First-principles data

Formula & Symmetry & Method & Result & measured \\
\hline
hexagonal HfAg₂F₆ & #189 & DFT-r2SCAN & phonon frequency ω of the mode with the highest Raman intensity 510 cm^-1; integrated intensity of the strongest Raman line as a percentage of the total 32; scattering efficiency of the strongest Raman line 25 ×10⁻⁹ per cm per sr; Raman scattering efficiency dS/dΩ summed over all modes 80 ×10⁻⁹ per cm per sr; average electronic contribution to the dielectric constant 2.99 & - \\
orthorhombic GaPSe₂S₂ & #16 & r2SCAN+rVV10 and r2SCAN & phonon frequency ω of the mode with the highest Raman intensity 239 cm^-1; integrated intensity of the strongest Raman line as a percentage of the total 27; scattering efficiency of the strongest Raman line 1100 ×10⁻⁹ per cm per sr; Raman scattering efficiency dS/dΩ summed over all modes 4200 ×10⁻⁹ per cm per sr; average electronic contribution to the dielectric constant 4.76 & - \\
monoclinic Cu₂B₂Se₃S & #5 & DFT-r2SCAN & phonon frequency ω of the mode with the highest Raman intensity 330 cm^-1; integrated intensity of the strongest Raman line as a percentage of the total 14; scattering efficiency of the strongest Raman line 560 ×10⁻⁹ per cm per sr; Raman scattering efficiency dS/dΩ summed over all modes 3900 ×10⁻⁹ per cm per sr; average electronic contribution to the dielectric constant 8.61 & - \\
orthorhombic CuCNH₂S₂ & #19 & DFT-r2SCAN & phonon frequency ω of the mode with the highest Raman intensity 1397 cm^-1; integrated intensity of the strongest Raman line as a percentage of the total 16; scattering efficiency of the strongest Raman line 950 ×10⁻⁹ per cm per sr; Raman scattering efficiency dS/dΩ summed over all modes 5800 ×10⁻⁹ per cm per sr; average electronic contribution to the dielectric constant 5.32 & - \\
monoclinic Y₄O₁₃NH₉ & #4 & DFT-r2SCAN & phonon frequency ω of the mode with the highest Raman intensity 1086 cm^-1; integrated intensity of the strongest Raman line as a percentage of the total 7; scattering efficiency of the strongest Raman line 26 ×10⁻⁹ per cm per sr; Raman scattering efficiency dS/dΩ summed over all modes 390 ×10⁻⁹ per cm per sr; average electronic contribution to the dielectric constant 2.92 & - \\
wurtzite BAs & - & DFT-r2SCAN & phonon frequency ω of the mode with the highest Raman intensity 690 cm^-1; integrated intensity of the strongest Raman line as a percentage of the total 50; scattering efficiency of the strongest Raman line 1200 ×10⁻⁹ per cm per sr; Raman scattering efficiency dS/dΩ summed over all modes 2400 ×10⁻⁹ per cm per sr; average electronic contribution to the dielectric constant 9.15 & - \\
HfSnO4 & I-4m2 & DFT-r2SCAN & phonon frequency ω of the mode with the highest Raman intensity 539 cm^-1; integrated intensity of the strongest Raman line as a percentage of the total 25; scattering efficiency of the strongest Raman line 84 ×10⁻⁹ per cm per sr; Raman scattering efficiency dS/dΩ summed over all modes 330 ×10⁻⁹ per cm per sr; average electronic contribution to the dielectric constant 3.81 & - \\
orthorhombic Hg₂MgSe₂S & #36 & r2SCAN+rVV10 and r2SCAN & phonon frequency ω of the mode with the highest Raman intensity 82 cm^-1; integrated intensity of the strongest Raman line as a percentage of the total 47; scattering efficiency of the strongest Raman line 1800 ×10⁻⁹ per cm per sr; Raman scattering efficiency dS/dΩ summed over all modes 3800 ×10⁻⁹ per cm per sr; average electronic contribution to the dielectric constant 7.25 & - \\
Ba2ZnSi2O7 & C2/c & DFT-r2SCAN & phonon frequency ω of the mode with the highest Raman intensity 893 cm^-1; integrated intensity of the strongest Raman line as a percentage of the total 19; scattering efficiency of the strongest Raman line 26 ×10⁻⁹ per cm per sr; Raman scattering efficiency dS/dΩ summed over all modes 140 ×10⁻⁹ per cm per sr; average electronic contribution to the dielectric constant 2.99 & - \\
Heusler SnZrPd₂ & - & DFT-r2SCAN & phonon frequency ω of the mode with the highest Raman intensity 84 cm^-1 & - \\
orthorhombic Cd₂HgSeS₂ & #36 & r2SCAN+rVV10 and r2SCAN & phonon frequency ω of the mode with the highest Raman intensity 50 cm^-1; integrated intensity of the strongest Raman line as a percentage of the total 13; scattering efficiency of the strongest Raman line 130 ×10⁻⁹ per cm per sr; Raman scattering efficiency dS/dΩ summed over all modes 1000 ×10⁻⁹ per cm per sr; average electronic contribution to the dielectric constant 6.80 & - \\
NaOCN & R3m & DFT-r2SCAN & phonon frequency ω of the mode with the highest Raman intensity 123 cm^-1; integrated intensity of the strongest Raman line as a percentage of the total 72; scattering efficiency of the strongest Raman line 170 ×10⁻⁹ per cm per sr; Raman scattering efficiency dS/dΩ summed over all modes 230 ×10⁻⁹ per cm per sr; average electronic contribution to the dielectric constant 2.14 & - \\
orthorhombic SiSe₂ & - & r2SCAN+rVV10 and r2SCAN & phonon frequency ω of the mode with the highest Raman intensity 244 cm^-1; integrated intensity of the strongest Raman line as a percentage of the total 52; scattering efficiency of the strongest Raman line 1800 ×10⁻⁹ per cm per sr; Raman scattering efficiency dS/dΩ summed over all modes 3400 ×10⁻⁹ per cm per sr; average electronic contribution to the dielectric constant 4.82 & - \\
orthorhombic SnAl₂O₅ & #63 & DFT-r2SCAN & phonon frequency ω of the mode with the highest Raman intensity 880 cm^-1; integrated intensity of the strongest Raman line as a percentage of the total 28; scattering efficiency of the strongest Raman line 61 ×10⁻⁹ per cm per sr; Raman scattering efficiency dS/dΩ summed over all modes 220 ×10⁻⁹ per cm per sr; average electronic contribution to the dielectric constant 3.25 & - \\
InS & Pnnm & DFT-r2SCAN & phonon frequency ω of the mode with the highest Raman intensity 146 cm^-1; integrated intensity of the strongest Raman line as a percentage of the total 59; scattering efficiency of the strongest Raman line 8900 ×10⁻⁹ per cm per sr; Raman scattering efficiency dS/dΩ summed over all modes 15000 ×10⁻⁹ per cm per sr; average electronic contribution to the dielectric constant 7.85 & - \\
cubic Ir₂TiMg & #225 & DFT-r2SCAN & phonon frequency ω of the mode with the highest Raman intensity 171 cm^-1 & - \\
β-GaS & #194 & r2SCAN+rVV10 and r2SCAN & phonon frequency ω of the mode with the highest Raman intensity 189 cm^-1; integrated intensity of the strongest Raman line as a percentage of the total 58; scattering efficiency of the strongest Raman line 2000 ×10⁻⁹ per cm per sr; Raman scattering efficiency dS/dΩ summed over all modes 3500 ×10⁻⁹ per cm per sr; average electronic contribution to the dielectric constant 5.93 & electronic permittivity = 6.7 (hexagonal, in the basal plane) \\
tetragonal Zn₄O₃S & #121 & DFT-r2SCAN & phonon frequency ω of the mode with the highest Raman intensity 217 cm^-1; integrated intensity of the strongest Raman line as a percentage of the total 86; scattering efficiency of the strongest Raman line 310 ×10⁻⁹ per cm per sr; Raman scattering efficiency dS/dΩ summed over all modes 360 ×10⁻⁹ per cm per sr; average electronic contribution to the dielectric constant 4.90 & - \\
monoclinic Y₂SiO₅ & #14 & DFT-r2SCAN & phonon frequency ω of the mode with the highest Raman intensity 83 cm^-1; integrated intensity of the strongest Raman line as a percentage of the total 11; scattering efficiency of the strongest Raman line 24 ×10⁻⁹ per cm per sr; Raman scattering efficiency dS/dΩ summed over all modes 230 ×10⁻⁹ per cm per sr; average electronic contribution to the dielectric constant 3.51 & Y2SiO5 (C2/c): electronic permittivity = 3.11 (least principal value, infrared generalized ellipsometry) \\
LiIO3 & P63 & DFT-r2SCAN & phonon frequency ω of the mode with the highest Raman intensity 790 cm^-1; integrated intensity of the strongest Raman line as a percentage of the total 29; scattering efficiency of the strongest Raman line 560 ×10⁻⁹ per cm per sr; Raman scattering efficiency dS/dΩ summed over all modes 1900 ×10⁻⁹ per cm per sr; average electronic contribution to the dielectric constant 3.44 & electronic permittivity = 3.06 (along c, measured optical dielectric tensor) \\
monoclinic Sc₂SrSi₃O₁₀ & #11 & DFT-r2SCAN & phonon frequency ω of the mode with the highest Raman intensity 362 cm^-1; integrated intensity of the strongest Raman line as a percentage of the total 8; scattering efficiency of the strongest Raman line 15 ×10⁻⁹ per cm per sr; Raman scattering efficiency dS/dΩ summed over all modes 180 ×10⁻⁹ per cm per sr; average electronic contribution to the dielectric constant 3.18 & - \\
half-Heusler AlLiSi & - & DFT-r2SCAN & phonon frequency ω of the mode with the highest Raman intensity 355 cm^-1; integrated intensity of the strongest Raman line as a percentage of the total 58; scattering efficiency of the strongest Raman line 720 ×10⁻⁹ per cm per sr; Raman scattering efficiency dS/dΩ summed over all modes 1300 ×10⁻⁹ per cm per sr; average electronic contribution to the dielectric constant 13.26 & - \\
CdZn4Te4Se & Imm2 & r2SCAN+rVV10 and r2SCAN & phonon frequency ω of the mode with the highest Raman intensity 58 cm^-1; integrated intensity of the strongest Raman line as a percentage of the total 20; scattering efficiency of the strongest Raman line 95 ×10⁻⁹ per cm per sr; Raman scattering efficiency dS/dΩ summed over all modes 470 ×10⁻⁹ per cm per sr; average electronic contribution to the dielectric constant 7.56 & - \\
beta-Si₃N₄ & - & DFT-r2SCAN & phonon frequency ω of the mode with the highest Raman intensity 209 cm^-1; integrated intensity of the strongest Raman line as a percentage of the total 30; scattering efficiency of the strongest Raman line 12 ×10⁻⁹ per cm per sr; Raman scattering efficiency dS/dΩ summed over all modes 40 ×10⁻⁹ per cm per sr; average electronic contribution to the dielectric constant 4.00 & electronic permittivity = 4 \\
Al7BN8 & Cm & DFT-r2SCAN & phonon frequency ω of the mode with the highest Raman intensity 424 cm^-1; integrated intensity of the strongest Raman line as a percentage of the total 13; scattering efficiency of the strongest Raman line 36 ×10⁻⁹ per cm per sr; Raman scattering efficiency dS/dΩ summed over all modes 270 ×10⁻⁹ per cm per sr; average electronic contribution to the dielectric constant 4.34 & - \\
Ba5Sb3F & I4/mcm & r2SCAN+rVV10 and r2SCAN & phonon frequency ω of the mode with the highest Raman intensity 143 cm^-1; integrated intensity of the strongest Raman line as a percentage of the total 31; scattering efficiency of the strongest Raman line 6300 ×10⁻⁹ per cm per sr; Raman scattering efficiency dS/dΩ summed over all modes 20000 ×10⁻⁹ per cm per sr; average electronic contribution to the dielectric constant 8.88 & - \\
zinc blende CdO & - & DFT-r2SCAN & phonon frequency ω of the mode with the highest Raman intensity 339 cm^-1 & - \\
Sr3La(CN2)2F5 & Cm & DFT-r2SCAN & phonon frequency ω of the mode with the highest Raman intensity 93 cm^-1; integrated intensity of the strongest Raman line as a percentage of the total 14; scattering efficiency of the strongest Raman line 69 ×10⁻⁹ per cm per sr; Raman scattering efficiency dS/dΩ summed over all modes 510 ×10⁻⁹ per cm per sr; average electronic contribution to the dielectric constant 3.06 & - \\
rhombohedral TiGa₂MgO₆ & #146 & DFT-r2SCAN & phonon frequency ω of the mode with the highest Raman intensity 703 cm^-1; integrated intensity of the strongest Raman line as a percentage of the total 16; scattering efficiency of the strongest Raman line 87 ×10⁻⁹ per cm per sr; Raman scattering efficiency dS/dΩ summed over all modes 540 ×10⁻⁹ per cm per sr; average electronic contribution to the dielectric constant 4.38 & - \\
orthorhombic GaBiS₃ & #40 & r2SCAN+rVV10 and r2SCAN & phonon frequency ω of the mode with the highest Raman intensity 304 cm^-1; integrated intensity of the strongest Raman line as a percentage of the total 30; scattering efficiency of the strongest Raman line 2200 ×10⁻⁹ per cm per sr; Raman scattering efficiency dS/dΩ summed over all modes 7100 ×10⁻⁹ per cm per sr; average electronic contribution to the dielectric constant 6.84 & - \\
tetragonal ZnCd₂MgSe₄ & #82 & r2SCAN+rVV10 and r2SCAN & phonon frequency ω of the mode with the highest Raman intensity 70 cm^-1; integrated intensity of the strongest Raman line as a percentage of the total 38; scattering efficiency of the strongest Raman line 170 ×10⁻⁹ per cm per sr; Raman scattering efficiency dS/dΩ summed over all modes 450 ×10⁻⁹ per cm per sr; average electronic contribution to the dielectric constant 5.77 & - \\
Ca(SCN)2·4H2O & P3221 & r2SCAN+rVV10 and r2SCAN & phonon frequency ω of the mode with the highest Raman intensity 124 cm^-1; integrated intensity of the strongest Raman line as a percentage of the total 7; scattering efficiency of the strongest Raman line 70 ×10⁻⁹ per cm per sr; Raman scattering efficiency dS/dΩ summed over all modes 970 ×10⁻⁹ per cm per sr; average electronic contribution to the dielectric constant 2.68 & - \\